matlockite PbFCl, -4.5% uniaxial strain along [001] | HSE06@PBE | calculated minimum vertical band gap 4.532 eV; vs lab value: unstrained PbFCl (P4/nmm): band gap = 5.2 eV (single crystal, reflection spectroscopy)
KLaTiO4 in P4/nmm, +0.8% biaxial strain in the (001) plane | PBEsol | volume per atom 14.1 Å³/atom; vs lab value: unstrained KLaTiO4 (P4/nmm): volume = 14.20 Å³/atom (298 K, diffraction)
Sn3Ge5Se7Te in Pm, +5.4% shear strain between [100] and [010] | HSE06@PBE | calculated minimum vertical band gap 0.969 eV
Mn3CuZn4 in Im-3m, No. 229 | PBE | volume per atom 13.6 Å³/atom
In2GaSe2S2 in P3m1, No. 156, at 8 GPa | r2SCAN+D3(BJ) | density of states within about 0.2 eV of the Fermi energy 0.483 states/eV per atom
ordered Cd0.5Mg0.5Te in P3m1, No. 156 | PET-OMat-S (machine-learned potential) | volume per atom 35.4 Å³/atom
CoPt2Cu in P-6m2, No. 187 | PET-OMat-S (machine-learned potential) | formation energy -0.09 eV per atom
BaFeCoAs2 in I-4m2, +1.2% biaxial strain in the (100) plane | PBE | unit-cell parameter c 13.06 angstrom | crystal density 6.614 g/cm3 | ⟨d_NN⟩ 2.544 angstrom | minimum distance from As to its nearest neighbors 2.322 angstrom | longest As bond length in the first coordination shell 2.339 angstrom | lattice strain Δd/d_0 of the (100) planes -0.700 %